- Hf2SeS2 (space group P3m1): r2SCAN, from the optical spectrum ħω_p (Drude) 3.75 eV
- L12 AuCu3: r2SCAN, from the optical spectrum ħω_p (Drude) 7.59 eV
- Nd4Sr12O15 (space group Im-3m): r2SCAN, from the optical spectrum ħω_p (Drude) 3.62 eV
- BiBa2O (space group Fd-3m): r2SCAN+rVV10, from the optical spectrum ħω_p (Drude) 1.86 eV
- Ga2ZnNi (space group P42/mnm): r2SCAN, from the optical spectrum ħω_p (Drude) 3.88 eV
- Ca2Li2N (space group R-3m): r2SCAN+rVV10, from the optical spectrum ħω_p (Drude) 3.81 eV
- TmCaS2 (space group Fd-3m): r2SCAN, from the optical spectrum ħω_p (Drude) 4.63 eV
- IrAcCa4 (space group I4/m): r2SCAN, from the optical spectrum ħω_p (Drude) 2.93 eV
- HfTaN2 (space group R-3m): r2SCAN, from the optical spectrum ħω_p (Drude) 8.87 eV
- Li2MgGa (space group R-3m): r2SCAN, from the optical spectrum ħω_p (Drude) 5.64 eV
- Ca7LaPt2 (space group C2): r2SCAN, from the optical spectrum ħω_p (Drude) 1.99 eV
- Fe2P-type dipalladium silicide, wavelength: 633, thickness: 10: r2SCAN, from the optical spectrum ħω_p (Drude) 4.51 eV [measured: plasma energy = 2.8 eV (Drude fit to optical constants)]
- WSrO2N (space group Pmma): r2SCAN, from the optical spectrum ħω_p (Drude) 4.38 eV
- Au6Ge5S9 (space group P2221), wavelength: 555, thickness: 200: r2SCAN+rVV10, from the optical spectrum ħω_p (Drude) 2.10 eV
- Ni4BaF12 (space group Im-3): r2SCAN, from the optical spectrum ħω_p (Drude) 2.51 eV
- Y14N9S5 (space group R-3m): r2SCAN, from the optical spectrum ħω_p (Drude) 3.66 eV